| Formula | Space group | Case | Functional | Remark | Result | lab value |
|---|---|---|---|---|---|---|
| (100)-oriented tetragonal Cu₂LaGe₂ surface | #139 | slab thickness = 6.3 Å | DFT (PBEsol) | - | electron work function 4.0 eV | - |
| Li2Te | - | (111) film, about 11 Å thick, with Cu for the outermost Li | PW91+U | - | ionization potential (IP) 5.3 eV | - |
| KNiS2 | C2/c | (001) surface, 5.1 Å film | AM05 | - | computed band gap E_g 0.0 eV | - |
| trigonal Ga₈Se₅S₃ | #156 | - | MACE-MPA-0+D3(BJ) (machine-learned potential) | - | bulk modulus K 36 GPa | - |
| rhombohedral InSbSe₃ | #160 | nanosheet, 1 ML | r2SCAN+D4 | - | computed min. direct gap 1.503 eV | bulk InSbSe3 (Pnma): band gap 0.92 eV (optical measurement) |
| (010)-oriented monoclinic SnSi₃CGe₃ surface | #8 | slab thickness = 7.6 Å | DFT (PBEsol) | doubtful | electron work function 4.6 eV | - |
| (100)-oriented orthorhombic NiPtSi₂ surface | #31 | slab thickness = 7.0 Å | DFT (PBE) | - | DOS within ~0.2 eV of E_F 0.408 states/eV per atom | - |
| orthorhombic NbTaO₅ | #26 | - | DFT (PBEsol) | doubtful: it includes the strain energy of another functional's geometry | formation energy per atom -2.7 eV/atom | - |
| Sn7Si | P-43m | - | GFN1-xTB (tight binding) | - | mixing energy relative to Si and Sn in the Fd3̄m structure 36.31 meV/atom | - |
| Cr3Si-type PtTi₃ | - | Pt_Ti (q = 0), supercell size: 32 atoms | DFT (PBE) | - | DOS within ~0.4 eV of E_F 1.093 states/eV per atom | - |
| (010)-oriented orthorhombic Co₂PAs surface | #31 | slab thickness = 5.2 Å | DFT (PBE) | doubtful: it includes the strain energy of another functional's geometry | γ_surf 1.7 J m⁻² | - |
| (010)-oriented monoclinic Be₃MgO₄ surface | #8 | slab thickness = 5.7 Å | MACE-MPA-0 (machine-learned potential) | - | γ_surf 0.9 J m⁻² | - |
| (010)-oriented monoclinic Ge₂SiN₄ surface | #11 | slab thickness = 6.1 Å | DFT (PBEsol) | - | ionization potential (IP) 6.1 eV | - |
| (101̄0)-oriented hexagonal AgScGe surface | #189 | slab thickness = 9.8 Å | DFT (r2SCAN) | - | electron work function 4.3 eV | - |
| (010)-oriented orthorhombic TiScN₂ surface | #59 | slab thickness = 6.6 Å | DFT (PBE) | - | DOS within ~0.2 eV of E_F 0.323 states/eV per atom | - |
| Zn5S2Te3 | Cm | neutral Zn-on-Te antisite (site 3 of 3), 30-atom cell, from the pure elements | DFT (r2SCAN) | - | formation energy E_f 3.4 eV | - |
| monoclinic GaInSeTe | #8 | - | rev-vdW-DF2 | - | formation energy per atom -0.3 eV/atom | - |
| monoclinic Zn₃Cd₂PbSe₆ | #8 | - | PET-MAD-S 1.6 (machine-learned potential) | - | Hill shear modulus 17.62 GPa; Young's modulus (Voigt–Reuss–Hill average) 46.50 GPa; isotropic Poisson ratio (VRH) 0.320; polycrystalline P-wave velocity 3.370 km s⁻¹; speed of sound (shear waves, polycrystal) 1.736 km s⁻¹; Debye temperature derived from elastic moduli 195.1 K | - |
| (110)-oriented cubic AlCuCo surface | #216 | slab thickness = 7.7 Å | MACE-MPA-0 (machine-learned potential) | - | γ_surf 0.6 J m⁻² | - |
| tetragonal ZnCdMg₂O₄ | #123 | - | r2SCAN+D3(BJ)-ATM | - | computed largest gap near E_F 0.911 eV; computed energy separation between the highest filled and lowest empty states 0.911 eV | - |
| orthorhombic Zn₂CdS₂Se | #22 | - | DFT (PBE) | - | V/N 23 Å^3/atom | - |
| In4N2PAs | I-42m | neutral As vacancy, 32-atom cell | DFT (r2SCAN) | - | average outward breathing displacement of the defect's nearest neighbours -0.217 Å; greatest distance moved by any host atom 0.240 Å | - |
| 2H-WS2 | P63/mmc | - | r2SCAN+rVV10 | - | computed largest gap near E_F 1.092 eV; computed energy separation between the highest filled and lowest empty states 1.092 eV | band gap 1.35 eV (2H, single crystal, 300 K, indirect, optical absorption) |
| 1T-stannic selenide | - | - | PBE+D3 | - | computed largest gap near E_F 0.638 eV; computed energy separation between the highest filled and lowest empty states 0.638 eV | band gap 1.0 eV (n-type) |